Calculated properties

| Compound | Space group | Case | Method | Remark | Calculated band gap [eV] | experiment |
|---|---|---|---|---|---|---|
| RbInO2 | R3m | - | HSEsol | - | 3.8 | - |
| MoFr2OI5 | #107 | uniaxial [110] strain of -4.5%, laterally clamped | r²SCANh | not the ground state | 1.5 | - |
| Rb2LiScF6 | Fm-3m | - | N12 | - | 6.8 | - |
| Y3CdN | #47 | - | HSE12s | - | 0.0 | - |
| ScInSb2S6 | R3m | -3% biaxial strain in the (0001) plane | GW (G0W0@PBEsol) | - | 0.8 | - |
| Ca4LaY3Zn4 | Cm | - | r²SCAN | - | 0.0 | - |
| InNaS2 | #156 | - | HSE06 | - | 2.8 | InNaS2 (R-3m): band gap 2.3 eV |
| Cs2SbOF5 | I4mm | - | GW (G0W0@r²SCAN) | - | 6.9 | - |
| β-cristobalite-type germanium(IV) oxide | #122 | +2.4% axial strain in the [001] direction | PBEsol | - | 3.7 | unstrained GeO2 (rutile, P42/mnm): band gap 4.68 eV (10 K, optical absorption) |
| wolframite-type scandium orthotantalate | - | - | r²SCAN0 | - | 6.9 | - |
| SnPb3Se4 | #123 | - | HISS | - | 0.3 | - |
| CdHgS2 | I-42d | - | LDA | doubtful: the gap is so narrow that the bands may be crossed or inverted | 0.0 | - |
| RuCoAl | Cmcm | -0.8% biaxial strain in the (001) plane | r²SCAN | - | 0.0 | - |
| SnHf2S3Te3 | #156 | - | r²SCAN | - | 0.0 | - |
| AuScGe | #186 | -0.5% axial strain in the [11-20] direction | MS-PBEl | - | 0.0 | - |
| SnIn2ZnP4 | #121 | - | HISS+SOC | - | 1.8 | - |
| Pt5Rh | #65 | -3% biaxial strain parallel to (010) | LDA | - | 0.0 | - |
| Zn2Sn2SeTe3 | #160 | - | rVV10 | - | 0.0 | - |
| Bi2InO4Br | #123 | - | HSE06 | - | 2.5 | - |
| NbTaSr2F14 | #6 | +1.5% biaxial strain parallel to (001) | HSE06 | - | 6.9 | - |
| Zr2TiSn | P4/mmm | - | HISS | - | 0.0 | - |
| Rb2Na2HfTe4 | C222 | - | GW (G0W0@r²SCAN) | - | 3.6 | - |
| CuCo2Nb | #225 | - | HSE03 | - | 0.0 | - |
| ZrAg2KCsS4 | #3 | - | HSE06 | - | 2.9 | - |